| Formula | Space group | Case | Method | Remark | Result | experiment |
|---|---|---|---|---|---|---|
| Ga2AlSb3 | I-4m2 | +2.4% uniaxial strain along [100] | DFT-r2SCAN | - | unit cell dimension c 18.22 angstrom; volumetric mass density 4.995 g/cm^3; nearest-neighbor distance averaged over all atoms 2.665 angstrom; shortest center-to-vertex distance in the Sb coordination polyhedron 2.660 angstrom; longest Sb–neighbour distance in the first coordination sphere 2.691 angstrom; average lateral strain -0.562 % | - |
| CuLa2LiO2S2 | P-4m2 | (100) plane strained biaxially by +1.6% | DFT-r2SCAN | - | unit cell dimension c 8.698 angstrom; volumetric mass density 5.267 g/cm^3; nearest-neighbor distance averaged over all atoms 2.381 angstrom; shortest center-to-vertex distance in the O coordination polyhedron 2.354 angstrom; longest O–neighbour distance in the first coordination sphere 2.387 angstrom; strain along the (100) plane normal -0.834 % | - |
| CdSiF6 | R-3 | +2% biaxial strain in the (10-10) plane | DFT-HSE06 | - | unit cell dimension c 13.85 angstrom; volumetric mass density 3.818 g/cm^3; nearest-neighbor distance averaged over all atoms 1.761 angstrom; shortest center-to-vertex distance in the F coordination polyhedron 1.692 angstrom; longest F–neighbour distance in the first coordination sphere 1.693 angstrom; strain along the (10-10) plane normal -0.880 % | - |
| ZnCaBr2 | R-3m | - | DFT-r2SCAN | doubtful: two programs disagree under PBEsol | unit cell dimension c 29.16 angstrom | - |
| BSi2As | I-42d | +1% biaxial strain in the (100) plane | DFT-HSE06 | - | unit cell dimension c 10.13 angstrom; volumetric mass density 3.598 g/cm^3; nearest-neighbor distance averaged over all atoms 2.123 angstrom; shortest center-to-vertex distance in the Si coordination polyhedron 2.032 angstrom; longest Si–neighbour distance in the first coordination sphere 2.034 angstrom; strain along the (100) plane normal -0.625 % | - |
| ZnAgNi2 | P4/mmm | at 6 GPa | DFT-r2SCAN | - | unit cell dimension c 6.179 angstrom; volumetric mass density 9.890 g/cm^3; nearest-neighbor distance averaged over all atoms 2.467 angstrom; ⟨dNN⟩ (Ni site, 12-fold coordination) 2.611 angstrom | - |
| magnesium cyanamide | R-3m | (11-20) plane strained biaxially by +1% | DFT-r2SCAN | - | unit cell dimension c 14.27 angstrom; volumetric mass density 2.439 g/cm^3; nearest-neighbor distance averaged over all atoms 1.471 angstrom; shortest center-to-vertex distance in the Mg coordination polyhedron 2.200 angstrom; longest Mg–neighbour distance in the first coordination sphere 2.220 angstrom; strain along the (11-20) plane normal -0.652 % | unstrained MgCN2 (R-3m): a = 3.273, c = 14.128 Å (powder X-ray diffraction) |
| ZrCs2Br5I | I4mm | (100) plane strained biaxially by +0.8% | DFT-r2SCAN | - | unit cell dimension c 11.24 angstrom; volumetric mass density 4.164 g/cm^3; nearest-neighbor distance averaged over all atoms 2.953 angstrom; shortest center-to-vertex distance in the I coordination polyhedron 2.900 angstrom; longest I–neighbour distance in the first coordination sphere 2.900 angstrom; strain along the (100) plane normal -0.475 % | - |
| alpha-cristobalite silica | - | (100) plane strained biaxially by +2% | DFT-HSE06 | - | unit cell dimension c 7.241 angstrom; volumetric mass density 2.095 g/cm^3; nearest-neighbor distance averaged over all atoms 1.607 angstrom; shortest center-to-vertex distance in the Si coordination polyhedron 1.606 angstrom; longest Si–neighbour distance in the first coordination sphere 1.609 angstrom | unstrained SiO2 (cristobalite, P41212): density = 2.3 g/cm³ (listed as specific gravity); unstrained SiO2 (α cristobalite, P41212): a = 4.97, c = 6.92 Å |
| beryllium hydride | I-42d | -1.2% strain applied along the [100] axis | DFT-r2SCAN | - | unit cell dimension c 6.065 angstrom; volumetric mass density 0.765 g/cm^3; nearest-neighbor distance averaged over all atoms 1.425 angstrom; shortest center-to-vertex distance in the H coordination polyhedron 1.424 angstrom; longest H–neighbour distance in the first coordination sphere 1.426 angstrom; average lateral strain 0.059 % | unstrained BeH2 (amorphous): density = 0.65 g/cm³ (298 K) |
| GaBP2 | P3m1 | (10-10) plane strained biaxially by +2.4% | DFT-r2SCAN | - | unit cell dimension c 6.062 angstrom; volumetric mass density 3.611 g/cm^3; nearest-neighbor distance averaged over all atoms 2.100 angstrom; shortest center-to-vertex distance in the P coordination polyhedron 2.013 angstrom; longest P–neighbour distance in the first coordination sphere 2.399 angstrom; strain along the (10-10) plane normal -0.886 % | - |
| SrPd4O8 | R-3m | - | DFT-r2SCAN | doubtful: two programs disagree under PBEsol | unit cell dimension c 17.72 angstrom | - |
| Al2TaC3 | P-3m1 | -2% biaxial strain in the (10-10) plane | DFT-PBEsol | - | unit cell dimension c 7.346 angstrom; volumetric mass density 7.575 g/cm^3; nearest-neighbor distance averaged over all atoms 2.130 angstrom; shortest center-to-vertex distance in the Al coordination polyhedron 2.107 angstrom; longest Al–neighbour distance in the first coordination sphere 2.203 angstrom; strain along the (10-10) plane normal 1.321 % | - |
| rhombohedral barium titanate | - | -2.4% strain applied along the [1-100] axis | DFT-r2SCAN | - | unit cell dimension c 7.007 angstrom; volumetric mass density 6.027 g/cm^3; nearest-neighbor distance averaged over all atoms 2.064 angstrom; shortest center-to-vertex distance in the O coordination polyhedron 1.874 angstrom; longest O–neighbour distance in the first coordination sphere 1.941 angstrom; average lateral strain 0.695 % | unstrained BaTiO3 (P4mm): density = 5.9 g/cm³; unstrained BaTiO3 (rhombohedral, R3m): a = 5.656, c = 6.951 Å (hexagonal axes) |
| PbSn3O6 | R3 | - | DFT-PBEsol | doubtful | unit cell dimension c 20.63 angstrom | - |
| lead sesquioxide | R-3 | - | DFT-PBEsol | doubtful | unit cell dimension c 17.43 angstrom | - |
| hexagonal gadolinium oxide | P-3m1 | (10-10) plane strained biaxially by -3.6% | DFT-PBEsol | - | unit cell dimension c 5.624 angstrom; volumetric mass density 8.911 g/cm^3; nearest-neighbor distance averaged over all atoms 2.278 angstrom; shortest center-to-vertex distance in the O coordination polyhedron 2.233 angstrom; longest O–neighbour distance in the first coordination sphere 2.762 angstrom; strain along the (10-10) plane normal 5.032 % | unstrained Gd2O3 (phase not stated): density = 7.41 g/cm³ (theoretical (fully dense)) |
| Cs2SbOF5 | I4mm | - | DFT-r2SCAN | doubtful: two programs disagree under PBEsol | unit cell dimension c 9.799 angstrom | - |
| BiTaNa2O6 | R3 | (10-10) plane strained biaxially by +0.8% | DFT-r2SCAN | - | unit cell dimension c 13.93 angstrom; volumetric mass density 7.058 g/cm^3; nearest-neighbor distance averaged over all atoms 2.061 angstrom; shortest center-to-vertex distance in the Na coordination polyhedron 2.327 angstrom; longest Na–neighbour distance in the first coordination sphere 2.354 angstrom; strain along the (10-10) plane normal -0.553 % | - |
| ZrHfGe2O8 | I-4m2 | (100) plane strained biaxially by +3% | DFT-r2SCAN | - | unit cell dimension c 6.455 angstrom; volumetric mass density 6.166 g/cm^3; nearest-neighbor distance averaged over all atoms 1.819 angstrom; shortest center-to-vertex distance in the Zr coordination polyhedron 2.099 angstrom; longest Zr–neighbour distance in the first coordination sphere 2.407 angstrom; strain along the (100) plane normal -1.767 % | - |
| InGa3N4 | P-4m2 | +1.5% uniaxial strain along [100] | DFT-r2SCAN | - | unit cell dimension c 9.230 angstrom; volumetric mass density 6.319 g/cm^3; nearest-neighbor distance averaged over all atoms 1.987 angstrom; shortest center-to-vertex distance in the N coordination polyhedron 1.962 angstrom; longest N–neighbour distance in the first coordination sphere 2.139 angstrom; average lateral strain -0.406 % | - |
| α-bismuth ferrite | - | (10-10) plane strained biaxially by -1% | DFT-HSE06 | - | unit cell dimension c 13.84 angstrom; volumetric mass density 8.362 g/cm^3; nearest-neighbor distance averaged over all atoms 1.996 angstrom; shortest center-to-vertex distance in the O coordination polyhedron 1.939 angstrom; longest O–neighbour distance in the first coordination sphere 2.605 angstrom; strain along the (10-10) plane normal 0.980 % | unstrained BiFeO3 (rhombohedral R3c): density = 8.33 g/cm³ (powder, X-ray density, XRD Rietveld); unstrained BiFeO3 (rhombohedral perovskite, R3c): a = 5.581, c = 13.876 Å (powder, calcined at 800 C, multiphase sample, XRD Rietveld) |
| zinc silicon nitride | R-3m | +1% strain applied along the [11-20] axis | DFT-r2SCAN | - | unit cell dimension c 14.89 angstrom; volumetric mass density 5.854 g/cm^3; nearest-neighbor distance averaged over all atoms 1.976 angstrom; shortest center-to-vertex distance in the Si coordination polyhedron 1.906 angstrom; longest Si–neighbour distance in the first coordination sphere 1.926 angstrom; average lateral strain -0.195 % | - |
| Al6Co4NbTa | I4/mmm | (100) plane strained biaxially by +1% | DFT-r2SCAN | - | unit cell dimension c 19.61 angstrom; volumetric mass density 7.064 g/cm^3; nearest-neighbor distance averaged over all atoms 2.507 angstrom; shortest center-to-vertex distance in the Co coordination polyhedron 2.438 angstrom; longest Co–neighbour distance in the first coordination sphere 2.482 angstrom; strain along the (100) plane normal -0.760 % | - |